Calculated properties

tetragonal CuMn2Ge [P4/mmm, #123], ferromagnetic alignment; PBEsol; unit-cell parameter a: 3.681 Å; c lattice constant: 3.590 Å; density ρ: 8.398 g/cm³; average nearest-neighbor distance ⟨dNN⟩: 2.571 Å
rhombohedral SnMgSi2O6 [R-3, #148]; r2SCAN+rVV10; unit-cell parameter a: 4.742 Å; c lattice constant: 38.28 Å; density ρ: 3.945 g/cm³; average nearest-neighbor distance ⟨dNN⟩: 1.830 Å
oP10-iron tetraboride, uniaxial [010] strain of +2%; r²SCAN; unit-cell parameter a: 4.490 Å; cell length b: 5.359 Å; c lattice constant: 2.987 Å; density ρ: 4.579 g/cm³; average nearest-neighbor distance ⟨dNN⟩: 1.772 Å; minimum first-shell coordination distance d_min of Fe: 2.000 Å; vs experiment: FeB4 (orthorhombic Pnnm): a = 4.579, b = 5.298, c = 2.999 Å (single crystal X-ray diffraction, on the paper's own axes)
triclinic GaAlCs2C4O12 [P-1, #2]; r²SCAN; unit-cell parameter a: 4.753 Å; cell length b: 7.375 Å; c lattice constant: 8.242 Å; density ρ: 3.729 g/cm³; average nearest-neighbor distance ⟨dNN⟩: 1.524 Å; minimum first-shell coordination distance d_min of Cs: 2.992 Å